DFT results

We ran r²SCAN+rVV10 on AuAlSe2 (space group Ibam) (at 600 K) and found that its κ$_{L}$ along a in a single 100 nm grain is 1.3 W m-1 K-1, its single-grain lattice thermal conductivity κ$_{l}$ (b axis, 100 nm grain) is 0.41 W m-1 K-1 and its lattice thermal conductivity along the c axis within a single 100 nm grain is 2.4 W m-1 K-1.
When Rb2PtC2 (space group P-3m1) is calculated with r²SCAN (remark: without LO-TO splitting), the top zone-centre optical mode is 1842 cm⁻¹. When it is measured, the highest zone-centre phonon is 1833 cm⁻¹ (powder, Raman).
We ran r²SCAN on YbNi2Ge2 (space group I4/mmm) and found that its density of states at the Fermi energy including spin-orbit interaction is 1.34 per eV per atom.
We ran r²SCAN+rVV10 on BaMgSbF (space group P4/nmm) (at 600 kelvin) and found that its median phonon mean free path for heat conduction is 12 nm, its median v$_{g}$ (heat carriers) is 2.0 km s⁻¹ and its median phonon lifetime (heat-carrying modes) is 5.5 ps.